Computed values

YZnAsO in P4/nmm was studied in DFT-HSE06, where its calculated least direct gap equals 1.81 eV, its calculated band gap with spin-orbit coupling equals 1.71 eV, its density equals 5.89 g/cm³ and its energy above competing phases equals -15 meV/atom. As measured, it has a band gap of 1.9 eV (optical).
Within DFT-r2SCAN, V20PtSi4C7(100) in Cmm2 is found to have a surface energy of 2.72 J/m2.
BaZnF4 in Cmc21 was studied in r2SCAN+rVV10, where its formation energy equals -3.45 eV/atom.
PbSe2 in I4/mcm was studied in DFT-r2SCAN, where its shear modulus equals 20 GPa and its Young's modulus equals 54 GPa.